Computed values

Al4Te4BrClI2 in P1 by HSE06+D3(BJ) → ΔEf -0.85 eV atom⁻¹
half-Heusler TiCoSb in F-43m, +0.8% biaxial strain in the (001) plane by DFT (PBEsol) → lowest q = 0 optical phonon frequency ν_opt (minus sign if imaginary) 230.2 cm⁻¹, lattice thermal conductivity at room temperature, averaged over x, y and z 22.88 W m⁻¹ K⁻¹, κ_lat ⊥ c at room temperature 22.65 W m⁻¹ K⁻¹, κL along the c axis at room temperature 23.34 W m⁻¹ K⁻¹, orientation-averaged phonon thermal conductivity at room temperature for isotopically pure material 23.42 W m⁻¹ K⁻¹; vs expt.: TiCoSb (half-Heusler, F-43m): thermal conductivity 25 W/(m K) (323 K, undoped); unstrained TiCoSb (F-43m): thermal conductivity 19 W/(m K) (polycrystal, 295 K); unstrained TiCoSb (half-Heusler, F-43m): thermal conductivity 24 W/(m K) (298 K)
In2AgS3I in Cm by hybrid DFT (HSE06) (remark: without LO-TO splitting) → ω_max(Γ) 328 cm⁻¹
cinnabar-type HgTe by hybrid DFT (HSE06) → volume per atom 33.3 Å³/atom; vs expt.: HgTe (F-43m): volume 33.50 Å³/atom (diffraction)
AuBa2O2Cl in R-3m, -1% (11-20) biaxial strain by DFT (PBEsol) → volume per atom 24.9 Å³/atom
ScRbTe2 in R-3m by DD-RSH-CAM+SOC → computed VBM–CBM gap 1.66 eV
IrCe in P63/mmc by hybrid DFT (HSE06) → electronic density of states near the Fermi level (within about 0.2 eV) 0.785 states/eV per atom, mean Fermi speed 3.641 10⁵ m/s
InBaSiF in P4/nmm by PET-MAD-S 1.6 (machine-learned potential) → elastic tensor component C44 23.73 GPa, VRH Poisson's ratio 0.281, longitudinal sound velocity vl (polycrystalline) 3.759 km s⁻¹, polycrystalline transverse sound velocity 2.073 km s⁻¹, Debye temperature from elastic constants 238.4 K
Al5P4As in I-4 by GFN1-xTB (tight binding) → bulk modulus 70 GPa
TaZnNO2 in I4/mcm by DSH → computed VBM–CBM gap 1.33 eV
InScY2N4 in Pmmm by DFT (r2SCAN) → electron effective mass m* 0.26 m_e
Ni2Ti in Fd-3m by DFT (PBEsol) → lowest q = 0 optical phonon frequency ν_opt (minus sign if imaginary) -39.38 cm⁻¹
In2Ba6ON in Fm-3m by TM (remark: doubtful: the cell and its end members may not have kept one structure) → energy of mixing ΔE_mix (reference states: Ba3InO and Ba3InN, both in space group Pm-3m) -20.16 meV/atom
Ni2PdRu in P4/mmm by PET-OMat-S (machine-learned potential) → G_Hill 77.59 GPa, Young's modulus (Voigt–Reuss–Hill average) 205.7 GPa, elastic tensor component C11 272.3 GPa, elastic tensor component C12 146.4 GPa, elastic tensor component C13 173.6 GPa, elastic tensor component C33 236.5 GPa
SrPbCu2P2 in P-3m1 by PET-OMat-S (machine-learned potential) → lowest q = 0 optical phonon frequency ν_opt (minus sign if imaginary) 54.48 cm⁻¹
HgAu2SiS3Se in Cm by GW (G0W0 from PBE) → computed VBM–CBM gap 1.52 eV
Mn2SrSb2 in P-3m1, +2% (0001) biaxial strain by r2SCAN+SOC (remark: not the ground state) → electronic density of states near the Fermi level (within about 0.2 eV) 0.516 states/eV per atom, max. atomic spin moment ms 4.135 μB, maximum absolute m_orb over all atomic sites 0.019 μB
Ag2TeS3 in Cc by HISS → computed VBM–CBM gap 2.10 eV
Ti2RhPtGe2 in P-6m2 by RPA@r2SCAN (remark: doubtful: it includes the strain energy of another functional's geometry) → ΔEf -0.75 eV atom⁻¹
Zr2SiGeO8 in I-4m2 by r2SCAN+D3(BJ)-ATM → average ε∞ 4.012, mean long-wavelength refractive index 2.003, Δn (ne − no) 0.069
RuTa5 in C2/m, -3% axial strain in the [010] direction by PBEsol+DMFT → maximum dynamically screened moment of a d shell in the paramagnetic state 0.055 μB, largest equal-time local magnetic moment of any d shell 1.507 μB, ratio of the quasiparticle effective mass to the band mass 1.012
scheelite-type LuVO4 in I41/a, +1% biaxial strain in the (110) plane, other dimensions held by r2SCAN+D3(BJ)-ATM → average ε∞ 4.787, mean long-wavelength refractive index 2.188
TiSc2N in Immm by DFT (r2SCAN) → density ρ 3.710 g/cm3, mean nearest-neighbour (NN) spacing 2.130 Å, lattice parameter a 3.273 Å, unit cell dimension b 4.075 Å, lattice parameter c 10.19 Å, mean Ti-site bond distance (CN = 2) 2.038 Å
MgZrRu4 in F-43m by DFT-LDA → volume per atom 15.3 Å³/atom